We ran RPBE on WTiO4 in Cmmm (at 8 GPa) and found that its volume per atom is 11 Å^3/atom.
When Na₄Br₃Cl in Pm-3m, #221 is calculated with PET-OMAD-S (machine-learned potential), the volume per atom is 25 Å^3/atom.
We ran PBEsol on fluorite-type SrCl₂ in Fm-3m, #225 and found that its volume per atom is 27 Å^3/atom. In the lab, it shows a volume of 28.30 Å³/atom (diffraction).
When CaF₂ in Pnma, #62 is calculated with rev-vdW-DF2, the volume per atom is 12 Å^3/atom. Measurements on CaF2 (Fm-3m) find a volume of 13.58 Å³/atom (diffraction).
When TaGe in F-43m, #216 is calculated with PBEsol, the volume per atom is 24 Å^3/atom.
We ran r2SCAN+rVV10 on In3GaTe2Se2 in P3m1 (-3.6% biaxial strain in the (0001) plane) and found that its volume per atom is 30 Å^3/atom.
When Al₂PAs in P3m1, #156 is calculated with r2SCAN, the volume per atom is 22 Å^3/atom.
When BiSbSe2Te in R3m (-1.5% biaxial strain in the (0001) plane) is calculated with LDA, the volume per atom is 28 Å^3/atom.